Calculated properties

We ran DFT-PBEsol on hcp Al in P63/mmc and found that its density of states within about 0.2 eV of the Fermi level is 0.413 states/eV per atom and its mean Fermi velocity is 15.21 10⁵ m/s.
We ran PBE+D3(BJ) on Sb2Se3 in Pnma and found that its formation energy is -0.27 eV per atom. As measured, Sb2Se3 (Pnma) has a formation enthalpy of -128 kJ/mol (at 298.15 K, by direct synthesis calorimetry).
When a neutral Si-on-Sn antisite defect (Si_Sn) in GeSi3C3Sn in P3m1 (32-atom host supercell) is calculated with DFT-r2SCAN, the mean outward shift of the defect site's first shell of neighbours is -0.200 Å and the largest shift of a host atom is 0.229 Å.
When the neutral In vacancy (V_In) in In2AlPAs2 in Cm (30-atom host supercell) is calculated with PBEsol+D3, the net spin moment of the cell is 0.936 μB and the largest spin moment on one atom is 0.334 μB.
When the neutral N vacancy (V_N) (next to 6 Ti) in Ti2SnCN2 in P3m1 (24-atom host supercell) is calculated with DFT-PBEsol, the density of states within about 0.4 eV of the Fermi level is 0.347 states/eV per atom.
We ran DFT (LDA) on low quartz (SiO2) and found that its theoretical widest gap near the Fermi level is 5.964 eV and its theoretical gap between filled and empty levels is 5.964 eV. Experimentally, SiO2 (P3121) has a band gap of 9.0 eV (quartz, approximate).
We ran DFT (LDA) on a Cl-for-S substitution (Cl_S) (next to 3 Hf) in HfZrS2Se2 in P3m1 (substituted fraction x = 1/8) and found that its theoretical gap between filled and empty levels is 0.000 eV.
When Mn3Au3Sn2 in Amm2 is calculated with DFT-PBE, the density is 11.21 g/cm³, the mean distance to the nearest neighbour is 2.819 Å, the lattice constant a is 4.722 Å, the lattice constant b is 6.400 Å and the mean distance from Au to its 12 nearest neighbours is 2.978 Å.
When B2AsSb(11-20) surface in R3m (8.9 Å thick film) is calculated with rSCAN, the ionization potential is 5.08 eV.
When Na4AgCl5 in Immm is calculated with PET-OMat-S (machine-learned potential), the volume is 22.9 Å³ per atom.
We ran DFT-PBE on Fe5CoPd2Ni2 in P2/m and found that its density of states within about 0.4 eV of the Fermi level is 0.850 states/eV per atom, its spin polarisation near the Fermi level is -59.34 % and its largest spin moment on one atom is 2.839 μB.
We ran SevenNet-0 (machine-learned potential) on Ge5SSe2Te2 in R3m and found that its lowest optical phonon at the zone centre (negative if imaginary) is 19.82 cm⁻¹.
We ran PET-OMat-S (machine-learned potential) on the (110) surface of HgTe in F-43m (11.8 Å film) and found that its surface energy is 0.10 J/m².
When the (111) surface of L12 Pd3Sn in Pm-3m (7.0 Å film) is calculated with DFT-PBE, the mean distance to the nearest neighbour is 2.818 Å, the distance between the film's outermost nuclei is 4.652 Å and the shortest distance between two atoms is 2.811 Å.
We ran PBE+D3(BJ) on Sn4S2TeSe5 in Pm and found that its density is 5.748 g/cm³, its mean distance to the nearest neighbour is 2.703 Å, its lattice constant a is 6.639 Å, its lattice constant b is 3.817 Å, its lattice constant c is 12.10 Å and its β of the conventional cell is 90.89 °.
We ran DFT (LDA) on Mo2WVS8 in Pmm2 and found that its density of states within about 0.4 eV of the Fermi level is 0.242 states/eV per atom.
When HfTa7C5 in R3m is calculated with DFT-PBEsol, the density is 14.71 g/cm³, the mean distance to the nearest neighbour is 2.173 Å, the lattice constant a is 6.237 Å, the lattice constant c is 15.13 Å, the mean distance from Hf to its 3 nearest neighbours is 2.245 Å and the mean distance from Ta to its 3 nearest neighbours is 2.173 Å.
When YSc3AlGaN6 in C2 is calculated with DFT-r2SCAN, the mean electron effective mass is 0.43 electron masses.
We ran DFT-PBE on NbSe2 in P6_3/mmc (remark: doubtful: it includes the strain energy of another functional's geometry) and found that its formation energy is -0.85 eV per atom.
We ran DFT-HSE06 on pyrite-type PtP2(001) surface in Pa-3 (11.4 Å thick film) (remark: doubtful: the step to a band edge, which was taken from another method's bands, may not hold here) and found that its theoretical band gap is 0.51 eV.
When Pb3Cd2Se5(010) surface in C2/m (9.0 Å thick film) is calculated with DFT (LDA), the ionization potential is 4.91 eV.
When α-quartz GeO2(0001) surface (7.6 Å thick film) is calculated with DFT-PBEsol, the theoretical smallest direct gap is 2.729 eV. As measured, bulk GeO2 (hexagonal, quartz type, P3121) has a band gap of 6.6 eV.
When Sn2GeSeTe2(11-20) surface in P3m1 (4.3 Å thick film) is calculated with DFT-PBEsol, the electron affinity is 3.88 eV.
We ran DFT-PBE on NiCu5(100) surface in C2/m (18.4 Å thick film) and found that its density of states within about 0.2 eV of the Fermi level is 0.459 states/eV per atom.